Computed values

Cd4SeS3 in P-43m by r²SCAN+rVV10 -> shear modulus of elasticity 16 GPa, tensile modulus 43 GPa
RhPt₃ in I4/mmm by r²SCAN -> shear modulus of elasticity 90 GPa, tensile modulus 242 GPa [experiment: RhPt3 (alloy, Fm-3m): Young's modulus 201.3 GPa (compiled from Darling)]
rhombohedral gallium fluoride by r²SCAN+U -> shear modulus of elasticity 51 GPa, tensile modulus 109 GPa
Ba₅Co₅O₁₄ in C2 by r²SCAN+U -> shear modulus of elasticity 55 GPa, tensile modulus 140 GPa
rock-salt TiN in Fm-3m by GGA-PBEsol -> shear modulus of elasticity 203 GPa, tensile modulus 497 GPa [experiment: shear modulus 173 GPa (Brillouin scattering), Young's modulus 450 GPa (298 K)]
La₁₆TiPd₁₅Sb₃₂ in I4̄2m by r²SCAN+rVV10 -> shear modulus of elasticity 31 GPa, tensile modulus 80 GPa
népouite (nickel silicate hydroxide) in P31m by r²SCAN -> shear modulus of elasticity 33 GPa, tensile modulus 85 GPa
ordered SnTe₀.₇₅Se₀.₂₅ in P2/c by r²SCAN+rVV10 -> shear modulus of elasticity 28 GPa, tensile modulus 69 GPa